Task: estimate the HISS result for In7N2P4As [R3m] (-0.75% strain applied along the [11-20] axis).
Answer: average volume per atom 22.4 Å³ per atom

Q: What does HSE06+D3(BJ) give for N3Cl [Cmc21]?
A: The calculated band-gap energy is 3.84 eV.

Task: estimate the rev-vdW-DF2 result for Cs2CdSeS [Ima2].
Answer: maximum zone-centre phonon frequency ω_max of the modelled cell 241.2 cm-1

Task: estimate the rMGGAC result for Cs2K2ZnP2 [R-3m].
Answer: calculated band-gap energy 1.66 eV

Q: What does GGA-PBEsol give for CaCO3 [C2/m]?
A: The formation energy per atom is -2.30 eV/atom.
Measurements on CaCO3 (calcite, R-3c) find a formation enthalpy of -1206.9 kJ/mol (298 K).

Task: estimate the GGA-PBEsol result for ZrTiPt2Si2 [P-4m2] (remark: doubtful).
Answer: total (electronic + ionic) dielectric constant 21.9

Task: estimate the r²SCAN result for Al3As2Sb [P3m1].
Answer: formation energy per atom -0.46 eV/atom

Task: estimate the AM05 result for LaTi2Zn [P4/mmm] (remark: doubtful).
Answer: near-Fermi-level density of states (DOS, window half-width ≈ 0.2 eV) 0.884 states/eV per atom

Q: What does AM05 give for La7In [Fm-3m]?
A: The frequency of the lowest Γ-point optical mode (negative values denote imaginary frequencies) is 24.74 cm-1.

Task: estimate the rVV10 result for MoPtS2Se2 [P-6m2].
Answer: density 6.864 g/cm^3, average nearest-neighbor distance 2.525 Å, cell length a 3.416 Å, c-axis lattice parameter 12.28 Å and mean distance between the platinum site and the 6 closest atoms 2.468 Å

Task: estimate the DD-RSH-CAM result for AgMn2InTe4 [I-42m] (-0.75% (001) biaxial strain).
Answer: net spin moment 0.00 μ_B/atom

Task: estimate the HSE result for Zn4HfSn3O12 [P-1] (remark: doubtful: it includes the strain energy of another functional's geometry).
Answer: mixing enthalpy with respect to Pnma ZnHfO3 and Pnma ZnSnO3 -0.433 meV/atom

Q: What does HSE give for TiBiS2 [P-6m2]?
A: The average volume per atom is 21.6 Å³ per atom.

Q: What does HSE give for 3R-AgInO2 (-1% strain applied along the [11-20] axis)?
A: The calculated lowest direct bandgap is 2.601 eV.
Experimentally, unstrained AgInO2 (3-layer polytype, R-3m) has a smallest direct gap of 3.0 eV (powder, diffuse reflectance).

Task: estimate the HSE result for HgSe [P3221] (-2.25% uniaxial strain along [1-100]).
Answer: cell length a 4.467 Å, c-axis lattice parameter 9.952 Å and density 7.982 g/cm^3
In experiments on unstrained HgSe (F-43m), the density is 8.25 g/cm³ (300 K).

Q: What does GGA-PBEsol give for CdHgZn4S4Se2 [Cm] (remark: doubtful)?
A: The average electronic part of the relative permittivity is 7.394 and the static refractive index n(0) averaged over directions is 2.719.

Task: estimate the GGA-PBEsol result for HgCN2 [I-42d].
Answer: bulk elastic modulus 28 GPa

Task: estimate the GGA-PBEsol result for AgTl3P2Se2 [P-4m2].
Answer: average volume per atom 27.8 Å³ per atom

Q: What does PET-MAD-S 1.6 (machine-learned potential) give for Ti2Zr2N [P4/mmm]?
A: The average volume per atom is 16.4 Å³ per atom.

Q: What does AK13 give for SnGe3Si2N8 [R3m]?
A: The calculated band-gap energy is 3.00 eV.

Q: What does GGA-PBEsol give for Na2LiWO3F3 [R3]?
A: The average electronic part of the relative permittivity is 2.578, the static refractive index n(0) averaged over directions is 1.606 and the extraordinary minus ordinary refractive index is -0.108.

Task: estimate the GGA-PBEsol result for GaAlN2 [R3m].
Answer: average volume per atom 10.9 Å³ per atom

Task: estimate the GGA-PBEsol result for Mg3Se2Te [I-4m2].
Answer: formation energy per atom -1.07 eV/atom

Task: estimate the r²SCAN result for IrCu2Al [I4/mmm].
Answer: product of resistivity and electron mean free path in the ab plane 10.27 10⁻¹⁶ Ω m² and ρλ along the c-axis 6.925 10⁻¹⁶ Ω m²